Comparing methods with experiment: volume

C7H6FNO4 (C2/c). Calculations give 9.6 Å³/atom with r²SCAN+rVV10. In the lab it is 10.25 Å³/atom (293 K, diffraction).

Rb2Au3Tl (Pmma). Calculations give 29.71 Å³/atom with r2SCAN, 28.77 Å³/atom with r²SCAN+rVV10, 28.89 Å³/atom with HSEsol and 31.21 Å³/atom with PBE. In the lab it is 28.76 Å³/atom (293 K, diffraction).

C6H4N2O (P21/c). Calculations give 10.11 Å³/atom with r²SCAN+D3(BJ), 10.2 Å³/atom with r²SCAN+D4, 10 Å³/atom with r²SCAN+rVV10, 10.42 Å³/atom with HSE06+D3 and 10.12 Å³/atom with rVV10. In the lab it is 10.66 Å³/atom (295 K, diffraction).

K2AgSbS4 (Pnn2). Calculations give 26.3 Å³/atom with r²SCAN+rVV10. In the lab it is 27.04 Å³/atom (diffraction).

Y2Cu(SO4)2(TeO3)2 (P-1). Calculations give 13.28 Å³/atom with r2SCAN, 13.01 Å³/atom with PBEsol, 13.82 Å³/atom with SevenNet-l3i5 (machine-learned potential) and 13.36 Å³/atom with r²SCAN+U. Experiment gives 13.27 Å³/atom (298 K, diffraction).

YbPd2Sn (Fm-3m). Calculations give 18.93 Å³/atom with r2SCAN. In the lab it is 17.60 Å³/atom (diffraction).

C10H6N2O4 (C2/c). Calculations give 9.88 Å³/atom with r²SCAN+rVV10. In the lab it is 10.68 Å³/atom (293 K, diffraction).

Ba2H3Br (P-3m1). Calculations give 21.86 Å³/atom with r2SCAN, 20.74 Å³/atom with PBEsol, 20.09 Å³/atom with LDA, 20.47 Å³/atom with SOGGA, 22.38 Å³/atom with PET-OMat-S (machine-learned potential), 21.81 Å³/atom with HSE06, 22.36 Å³/atom with SevenNet-0 (machine-learned potential) and 21.72 Å³/atom with PET-MAD-S 1.6 (machine-learned potential). Experiment gives 21.56 Å³/atom (diffraction).